We ran GGA-PBEsol on GaGeNaS2Se2 [C2, no. 5] and found that its speed of sound (longitudinal, polycrystalline) is 3.270 km s⁻¹, its polycrystalline shear wave velocity is 1.755 km s⁻¹ and its Debye temperature from elastic wave velocities is 198.3 K.
When AgAlSr2 [Fm-3m, no. 225] is calculated with r²SCAN, the average DOS within approximately ±0.2 eV of the Fermi level is 0.790 states/eV per atom, the avg. Fermi velocity v_F is 4.728 10⁵ m/s, the Drude plasma energy ħω_p averaged over directions is 4.216 eV and the (ρλ)_avg over directions is 15.41 10⁻¹⁶ Ω m².
When BaTa2O6 [P-31m] (+3% biaxial strain in the (11-20) plane) is calculated with SevenNet-l3i5 (machine-learned potential), the mean atomic volume is 16.7 Å³ per atom.
When BaZnIn3 [I4mm] is calculated with LDA, the mean atomic volume is 25.5 Å³ per atom.
We ran r²SCAN on TlInTe2 [I-4m2] (on the lattice of CsInTe2) and found that its average nearest-neighbor distance ⟨d_NN⟩ is 3.128 angstrom and its Tl-site bond length averaged over the 8 nearest neighbours is 3.895 angstrom.
As measured, unstrained O4TaY (P2/c) has a band gap of 5.1 eV (powder, absorption edge and luminescence excitation). We ran TASK on M'-O4TaY (-1% biaxial strain in the (100) plane) and found that its calculated band gap is 5.17 eV.
When AlMoW4 [P4/mmm, no. 123] is calculated with PET-MAD-S 1.6 (machine-learned potential) (remark: without LO-TO splitting), the highest phonon wavenumber at q = 0 (without LO–TO splitting) is 317 cm⁻¹.
When CaLaPdAg [Amm2] is calculated with WC, the average DOS within approximately ±0.2 eV of the Fermi level is 0.713 states/eV per atom and the avg. Fermi velocity v_F is 3.962 10⁵ m/s.
When Cl6Cs2IrNa [Fm-3m, no. 225] (+0.8% uniaxial strain along [110]) is calculated with GGA-PBEsol (remark: without LO-TO splitting), the highest phonon wavenumber at q = 0 (without LO–TO splitting) is 335 cm⁻¹.
When Ca3Zn5S7Se [P3m1] is calculated with r²SCAN, the hole effective mass m_h* harmonically averaged over directions is 0.506 m0.
When GeH3Rb [P21/m, no. 11] is calculated with HISS, the bulk elastic modulus is 11 GPa.
We ran PET-MAD-S 1.6 (machine-learned potential) on rhombohedral CdO3Sn (-1.2% biaxial strain in the (10-10) plane) and found that its ΔE vs. the undeformed cell is 2.524 meV/atom and its average in-plane normal stress (+ tensile, − compressive) is -2.614 GPa.
When ordered ScTe0.5S0.5 [R3m, no. 160] (+1% biaxial strain in the (11-20) plane) is calculated with BEEF-vdW, the mean atomic volume is 21.7 Å³ per atom.
When BaCa2I8Sr [Immm, no. 71] is calculated with HSE (remark: doubtful: it includes the strain energy of another functional's geometry), the alloy formation enthalpy from the Cmmm parent compounds SrCaI4 and BaCaI4 is 1.521 meV/atom.
When CaNb2O6 [C2/m] is calculated with GGA-PBEsol (remark: doubtful), the hole effective mass m_h* harmonically averaged over directions is 1.392 m0.
When Al4CoFe2Mn5 [I4mm, no. 107] is calculated with GGA-PBEsol (remark: doubtful), the alloy formation enthalpy from the P4/mmm parent compounds FeCo3Al2 and FeMn3Al2 is -1.567 meV/atom, the ν (Hill average) is 0.253, the speed of sound (longitudinal, polycrystalline) is 6.632 km s⁻¹, the polycrystalline shear wave velocity is 3.812 km s⁻¹ and the Debye temperature from elastic wave velocities is 554.4 K.
When ScTaO4 [I41/a] is calculated with LDA, the hole effective mass m_h* harmonically averaged over directions is 1.497 m0.
When MgPb4SeTe4 [C2/m, no. 12] is calculated with HSE, the mean atomic volume is 31.8 Å³ per atom.
When AgCuIn2Te4 [I-42m] is calculated with r²SCAN, the lattice parameter along the a axis is 6.371 angstrom, the lattice parameter c is 12.66 angstrom, the ρ is 5.892 g cm⁻³ and the average nearest-neighbor distance ⟨d_NN⟩ is 2.667 angstrom.
Experimentally, unstrained PtS (P42/mmc) has a density of 10.04 g/cm³ (298 K). Experimentally, unstrained PtS (cooperite, P42/mmc) has a = 3.47, c = 6.12 Å. We ran HSE on PtS [P42/mmc] (-0.5% uniaxial strain along [100]) and found that its lattice parameter c is 6.070 angstrom, its ρ is 10.15 g cm⁻³, its average nearest-neighbor distance ⟨d_NN⟩ is 2.315 angstrom, its shortest bond length from Pt to its first coordination sphere is 2.314 angstrom, its longest Pt bond length in the first coordination shell is 2.317 angstrom and its average strain perpendicular to the loading direction is 0.104 %.
When YCo2B2 [I4/mmm] is calculated with PBEsol+DMFT, the largest persistent d-electron local moment in the paramagnet is 0.038 μB, the maximum equal-time d-shell moment is 1.408 μB and the quasi-particle mass in units of the bare band mass is 1.147.
When NbNiTa [Cmmm, no. 65] is calculated with MACE-MPA-0 (machine-learned potential), the bulk elastic modulus is 193 GPa.
We ran CAM-B3LYP on Ag2F5Sc [Immm, no. 71] (on the lattice of Ag2AlF5) and found that its calculated band gap is 6.54 eV.
We ran HSE on BNTa4 [I-4m2, no. 119] and found that its calculated band gap is 0.00 eV.